Calculated properties

Cl$_6$Cs$_2$Ge(111) surface in Fm-3m, 17.1-Å-thick slab
functional: HSE06@PBE
computed band gap: 3.5 eV

HfSe$_4$Sn in C2/m, ultrathin sheet, number of layers: 1
functional: r2SCAN meta-GGA
computed band gap: 0.9 eV

karrooite (MgO$_5$Ti$_2$) in Cmcm, (001)-oriented surface, 10.1-Å-thick slab
functional: DFT (PBEsol)
computed band gap: 2.1 eV
experiment: bulk MgO5Ti2 (Cmcm): band gap 3.6 eV (298 K)

2H-GaSb(11-20) surface, 8.6-Å-thick slab
functional: DFT (PBEsol)
computed band gap: 0.9 eV
experiment: GaSb (P63mc): band gap 0.84 eV (nanostructure, monochromated valence EELS onset)

ordered In$_{0.375}$Ga$_{0.625}$P$_{0.75}$As$_{0.125}$Sb$_{0.125}$ in Cm
functional: B3LYP
computed band gap: 1.0 eV

ordered GaSe$_{0.5}$S$_{0.5}$ in R3m
functional: DFT-LDA
computed band gap: 0.9 eV

layered hexagonal AlN in P63/mmc, (10-10) surface, 14.3 Å film
functional: HSE06@PBE
computed band gap: 2.9 eV
experiment: bulk AlN (wurtzite, P63mc): band gap 6.2 eV (300 K, direct)

FeRu, (110)-oriented film, approximately 8 Å thick
functional: DFT (PBE)
computed band gap: 0.0 eV